DFT results

According to DFT-r2SCAN, RuNiGe2 (No. 31) (-3% biaxial strain in the (010) plane) has a volume of 14 Å3/atom. Experiment gives unstrained NaNbO3 (R3c) a volume of 11.93 Å³/atom (84 K, diffraction). According to DFT-PBEsol, NaNbO3 (R3c) (+1.6% biaxial strain in the (0001) plane) has a volume of 12 Å3/atom. At the DFT-PBEsol level, HfWO5 (No. 6) (+1.5% biaxial strain in the (100) plane) shows a volume of 14 Å3/atom. At the CHGNet 0.3.0 (machine-learned potential) level, Al3InN2As2 (No. 156) (P3m1 order with 6% unlike pairs) (remark: doubtful: it relaxed to a cell whose proportions differ from the given one's by over 8%) shows a volume of 17 Å3/atom. At the DFT-r2SCAN level, Ge3SeTe2 (No. 12) (at 3 GPa) shows a volume of 24 Å3/atom. According to DFT-PBE, SnGeSi2O8 (No. 5) (-2% uniaxial strain along [100]) has a volume of 16 Å3/atom. According to PET-OMat-S (machine-learned potential), Cu2SnAg (No. 187) has a volume of 18 Å3/atom. At the DFT-PBE level, NbW (No. 166) shows a volume of 18 Å3/atom. According to MACE-MPA-0 (machine-learned potential), GaAlO3 (Cm) (at 1.5 GPa) has a volume of 10 Å3/atom. Experimentally, unstrained NbNi3 (Pmmn) has a volume of 12.44 Å³/atom (diffraction). At the PET-MAD-S 1.6 (machine-learned potential) level, delta-NbNi3 (-1% biaxial strain in the (001) plane) shows a volume of 12 Å3/atom. At the DFT-PBEsol level, Ni6TlAlN2 (No. 123) shows a volume of 11 Å3/atom. In experiments on Co (Fm-3m), the volume is 11.17 Å³/atom (diffraction). According to DFT-r2SCAN, face-centered cubic Co has a volume of 11 Å3/atom. Measurements on MnBi (P63/mmc) find a volume of 24.50 Å³/atom (diffraction). At the AM05 level, MnBi (No. 194) shows a volume of 22 Å3/atom. At the rev-vdW-DF2 level, ScNbN2Br2 (No. 187) shows a volume of 18 Å3/atom. Measurements on unstrained YCl3 (C2/m) find a volume of 31.05 Å³/atom (diffraction). According to DFT-PBEsol, YCl3 (No. 176) (-0.8% uniaxial strain along [0001]) has a volume of 23 Å3/atom. According to DFT-PBE, CdZnSe2 (No. 115) has a volume of 27 Å3/atom. At the PET-OMat-S+D3(BJ) (machine-learned potential) level, ZrSnS3Se (P3m1) (-0.75% uniaxial strain along [1-100]) shows a volume of 23 Å3/atom. At the optB88-vdW level, InBSb2 (No. 160) (at 4.5 GPa) shows a volume of 25 Å3/atom. According to PET-MAD-S 1.6 (machine-learned potential), MoCu5 (No. 167) has a volume of 12 Å3/atom. According to MACE-MPA-0 (machine-learned potential), Ba2HfTiSe6 (No. 164) (+2% uniaxial strain along [0001]) has a volume of 29 Å3/atom. At the DFT-PBE level, ZrTiS4 (No. 4) shows a volume of 19 Å3/atom. At the DFT-PBE level, Zr3MoTi4Si8 (Pmm2) shows a volume of 16 Å3/atom. At the PBE+rVV10L level, Pd4SiGe3 (No. 107) (-0.8% uniaxial strain along [100]) shows a volume of 16 Å3/atom. In experiments on unstrained AlAs (F-43m), the volume is 22.67 Å³/atom (diffraction). At the DFT-r2SCAN level, AlAs (+1.5% biaxial strain in the (001) plane) shows a volume of 23 Å3/atom. According to r2SCAN+rVV10, Sn2CO2 (No. 119) has a volume of 14 Å3/atom. According to rigid-ion Morse (force field), SnSiO4 (Cmmm) (+1.6% uniaxial strain along [100]) has a volume of 10 Å3/atom. As measured, HgMn (Pm-3m) has a volume of 18.38 Å³/atom (diffraction). At the PET-OMat-S (machine-learned potential) level, CsCl-type HgMn shows a volume of 18 Å3/atom. At the DFT-PBEsol level, GeSi11 (No. 8) (-2.4% biaxial strain in the (001) plane) shows a volume of 20 Å3/atom. According to AM05, BiSb (No. 186) has a volume of 41 Å3/atom. According to PET-MAD-S 1.6 (machine-learned potential), Na3BaLuSe4 (No. 215) has a volume of 33 Å3/atom. At the DFT-PBEsol level, MgHgTe10 (No. 12) (at 4 GPa) shows a volume of 28 Å3/atom. According to PET-OMat-S (machine-learned potential), WMoC (P3m1) (-1.5% uniaxial strain along [1-100]) has a volume of 13 Å3/atom.